{"formula": "RhLa6P2S3", "sg": "C2/m, no. 12", "xc": "r2SCAN", "electronic DOS in a window of about ±0.4 eV centered on the Fermi energy [states/eV per atom]": 0.484}
{"formula": "HgCu2SiSSe3", "sg": "Cm, no. 8", "case": "(010)-oriented surface, 12.0-Å-thick slab", "xc": "r2SCAN", "IP [eV]": 5.57}
{"formula": "Fr4SbAs5", "sg": "Cm", "xc": "PET-MAD-S 1.6 (machine-learned potential)", "E_f [eV atom⁻¹]": -0.47}
{"formula": "Mn2YbGe2", "sg": "I4/mmm, no. 139", "xc": "HISS", "electronic DOS in a window of about ±0.2 eV centered on the Fermi energy [states/eV per atom]": 0.273, "spin polarisation near the Fermi level [%]": 16.50, "highest spin moment of any atom [Bohr magnetons]": 3.836, "measured": "ordered moment = 3.03 μB (for Mn, at 10 K, by neutron diffraction, on a powder)"}
{"formula": "VCoSr2O6", "sg": "Fm-3m, no. 225", "xc": "PBEsol", "cell volume per atom [Å³/atom]": 10.7}
{"formula": "Mg2ZnO3", "sg": "Ama2", "case": "(010) surface, 11.9 Å film", "xc": "r2SCAN+D3(BJ)-ATM", "IP [eV]": 5.81}
{"formula": "CoFe2Mn2", "sg": "R3m, no. 160", "xc": "PBEsol+DMFT", "max. long-lived d moment (PM state) [Bohr magnetons]": 0.715, "largest instantaneous d-shell magnetic moment [Bohr magnetons]": 2.115, "quasiparticle mass enhancement 1/Z": 1.797}
{"formula": "Sr2AlNbO6", "sg": "Fm-3m", "case": "Cr substituting for Al, 1 in 4", "xc": "r2SCAN+rVV10", "total magnetic moment per cell [Bohr magnetons]": 3, "highest spin moment of any atom [Bohr magnetons]": 2.418}
{"formula": "AlAg2Co3", "sg": "C2/m, no. 12", "case": "(100)-oriented surface, 12.2-Å-thick slab", "xc": "SevenNet-0 (machine-learned potential)", "surface energy per unit area [J/m²]": 1.59}
{"formula": "ordered ZrSe1.5Te0.5", "sg": "C2/m, no. 12", "case": "nanosheet, 2 monolayers", "xc": "r2SCAN", "IP [eV]": 5.30}
{"formula": "InAl7PAs7", "sg": "Cm", "case": "neutral As vacancy (site 4 of 5), 32-atom cell", "xc": "HSE06", "remark": "doubtful", "total magnetic moment per cell [Bohr magnetons]": 0.500, "highest spin moment of any atom [Bohr magnetons]": 0.039}
{"formula": "Zn6TiMg", "sg": "P4/mmm, no. 123", "case": "point defect Cd_Mg, 1 out of 4", "xc": "AM05", "remark": "doubtful: it includes the strain energy of another functional's geometry", "energy of substitution [eV]": 0.47}
{"formula": "ordered Ge1.5Si1.5C", "sg": "Pmm2, no. 25", "case": "neutral point defect V_Si (site 1 of 3), 32-atom supercell", "xc": "PBEsol", "electronic DOS in a window of about ±0.4 eV centered on the Fermi energy [states/eV per atom]": 0.124}
{"formula": "BaMgS2O8", "sg": "R-3", "case": "neutral S vacancy, 48-atom cell, from the pure elements", "xc": "r2SCAN", "ΔE_f [eV]": 13.87}
{"formula": "ordered Ta0.25Nb1.75N3", "sg": "Pm, no. 6", "xc": "r2SCAN", "calculated bandgap [eV]": 0.00}
{"formula": "TiAl2SrO6", "sg": "C2/c, no. 15", "case": "(100)-oriented surface, 7.8-Å-thick slab", "xc": "PBEsol", "electron affinity [eV]": 2.48}
{"formula": "HgPbO3", "sg": "R-3", "case": "neutral Hg vacancy, 40-atom cell", "xc": "PBEsol", "total magnetic moment per cell [Bohr magnetons]": 2.074, "highest spin moment of any atom [Bohr magnetons]": 0.133}
{"formula": "Mn3V2Ta", "sg": "P4/mmm, no. 123", "case": "neutral vanadium on the Mn site (next to 6 Mn and 8 V), 24-atom supercell", "xc": "r2SCAN+rVV10", "electronic DOS in a window of about ±0.4 eV centered on the Fermi energy [states/eV per atom]": 0.496}
{"formula": "ReKO4", "sg": "I4_1/a, no. 88", "xc": "DD-r2SCANH", "calculated widest band gap in the vicinity of the Fermi level [eV]": 7.634, "calculated E_gap (HOMO-LUMO) [eV]": 7.634}
{"formula": "KHO", "sg": "P2_1/c, no. 14", "case": "(010)-oriented surface, 3.9-Å-thick slab", "xc": "r2SCAN+rVV10", "IP [eV]": 4.36}
{"formula": "GaNb4Sb2", "sg": "I4/mcm, no. 140", "xc": "r2SCAN", "calculated bandgap [eV]": 0.00}
{"formula": "Ca5Ba4Se3Te6", "sg": "C2, no. 5", "xc": "PBEsol", "orientationally averaged effective hole mass (harmonic average) [m0]": 0.372, "excess enthalpy over a mechanical mixture of P-3m1 Ca3SeTe2 and P-3m1 Ba3SeTe2 [meV/atom]": 48.32}
{"formula": "L12 AlCu3", "xc": "r2SCAN", "cell parameter a [angstrom]": 3.643, "crystal density [g/cm3]": 7.476, "average nearest-neighbour interatomic distance [angstrom]": 2.576, "mean interatomic distance between aluminum and its 12 nearest neighbouring atoms [angstrom]": 2.576}
{"formula": "PtMoTi3", "sg": "Cmcm, no. 63", "case": "(001)-oriented surface, 8.8-Å-thick slab", "xc": "r2SCAN", "work function [eV]": 4.44}